zinc-blende InAs in F-43m, -1.5% biaxial strain in the (001) plane; PBEsol+D3; volume: 28 Å³/atom [observed: unstrained InAs (F-43m): volume 27.79 Å³/atom (diffraction)]
InGaSb2 in P3m1; GGA-PBE; volume: 34 Å³/atom
Y2Ni2SiTe in R3m, ε_biax = -1% in the (0001) plane; DFT-LDA; volume: 19 Å³/atom
Li2TiWO6 in Pmm2; GGA-PBE; volume: 12 Å³/atom